[GFN1-xTB (tight binding)] Ge2Si [C2/m], at 8 GPa: volume per atom = 21.6 A^3/atom
[GGA-PBE] ZrGe3O8 [C222, #21], -0.5% (001) biaxial strain: volume per atom = 11.8 A^3/atom
[MACE-MPA-0+D3(BJ) (machine-learned potential)] Li3NO4 [Pnma, #62]: volume per atom = 9.2 A^3/atom
[SevenNet-0 (machine-learned potential)] TiVO4 [I-4m2, #119]: volume per atom = 11.6 A^3/atom
[PBE+D3(BJ)] Hf2ZrTiS8 [P2/m, #10], -3% (001) biaxial strain: volume per atom = 19.7 A^3/atom
[GGA-PBE] HfMoO4F2 [Pmmm]: volume per atom = 15.8 A^3/atom
[MACE-MPA-0 (machine-learned potential)] Mg2SnSiO6 [R3, #146], uniaxially strained by +3% along [0001]: volume per atom = 10.6 A^3/atom
[SevenNet-0 (machine-learned potential)] AuGaAl [F-43m], +3% biaxial strain in the (001) plane: volume per atom = 19.4 A^3/atom
[MACE-MPA-0 (machine-learned potential)] SbAs [R3m, #160] (remark: doubtful: it relaxed to a cell whose proportions differ from the given one's by over 8%): volume per atom = 27.3 A^3/atom [observed: SbAs (R-3m): volume 25.35 Å³/atom (diffraction)]
[MACE-MPA-0 (machine-learned potential)] Fe2CoPd [P4/mmm], +1.6% uniaxial strain along [100]: volume per atom = 13.0 A^3/atom
[GGA-PBEsol] PdCoOSe [R3m], +0.75% uniaxial strain along [0001]: volume per atom = 13.7 A^3/atom
[PET-OMAD-S+D3(BJ) (machine-learned potential)] Cu2InAlO4 [P-3m1, #164]: volume per atom = 11.5 A^3/atom
[r²SCAN] Ti3Mo5N8 [Pmm2]: volume per atom = 9.9 A^3/atom
[PBE+D3(BJ)] Sb4Se3Te3 [P-1, #2], -1% (001) biaxial strain (remark: doubtful: it relaxed to a cell whose proportions differ from the given one's by over 8%): volume per atom = 28.6 A^3/atom
[Stillinger-Weber (force field)] Cd2Zn3S5 [R3m, #160], +3.6% (0001) biaxial strain: volume per atom = 22.6 A^3/atom
[PET-OMat-S (machine-learned potential)] TaNb2VO10 [Pm, #6] (remark: doubtful: it relaxed to a cell whose proportions differ from the given one's by over 8%): volume per atom = 17.7 A^3/atom
[rigid-ion Morse (force field)] Ba2ZrTiO6 [P4/mmm, #123], -3% (110) biaxial strain: volume per atom = 13.3 A^3/atom
[PET-OMat-S (machine-learned potential)] cubic SrTiO3 [Pm-3m]: volume per atom = 12.3 A^3/atom [observed: volume 11.85 Å³/atom (diffraction)]
[PET-OMAD-S (machine-learned potential)] Li2TaSbO6 [R3, #146], +0.5% (0001) biaxial strain: volume per atom = 10.5 A^3/atom
[GGA-PBEsol] Mg2Cd3Te5 [R3m, #160], uniaxially strained by +1% along [0001]: volume per atom = 34.0 A^3/atom
[PET-MAD-S 1.6 (machine-learned potential)] TaNbN2 [Imm2, #44], +1.5% (001) biaxial strain: volume per atom = 11.1 A^3/atom
[PET-OMAD-S (machine-learned potential)] ZrAgZnC2 [I-4m2, #119], -2.4% (001) biaxial strain: volume per atom = 17.8 A^3/atom
[GGA-PBE] NaCl-type SrSe: volume per atom = 31.3 A^3/atom [observed: volume 30.23 Å³/atom (diffraction)]
[MACE-MPA-0 (machine-learned potential)] Ru4Pt2NiAl7 [P4mm, #99], uniaxially strained by -2.4% along [110]: volume per atom = 13.5 A^3/atom
[PET-OMat-S (machine-learned potential)] Sc2BN3 [P63mc, #186]: volume per atom = 12.0 A^3/atom
[PET-OMat-S (machine-learned potential)] SrNi2Ge2 [I4/mmm]: volume per atom = 18.1 A^3/atom
[PET-OMat-S (machine-learned potential)] V2SnGe [Pmmm, #47]: volume per atom = 16.4 A^3/atom
[GGA-PBE] NaTaO3 [Cmcm, #63]: volume per atom = 17.2 A^3/atom [observed: NaTaO3 (Pnma): volume 12.54 Å³/atom (diffraction)]
[MACE-MPA-0+D3(BJ) (machine-learned potential)] YInO3 [R32, #155]: volume per atom = 14.0 A^3/atom [observed: YInO3 (P63cm): volume 13.86 Å³/atom (diffraction)]
[PBE+D3(BJ)] Cu2WS2Se2 [Fmm2, #42], P = 4 GPa: volume per atom = 19.6 A^3/atom
[PET-OMAD-S (machine-learned potential)] MgScGaO4 [R3m, #160], +0.8% (0001) biaxial strain: volume per atom = 11.3 A^3/atom
[MACE-MPA-0 (machine-learned potential)] Sn3HgSe4 [R-3m, #166]: volume per atom = 26.7 A^3/atom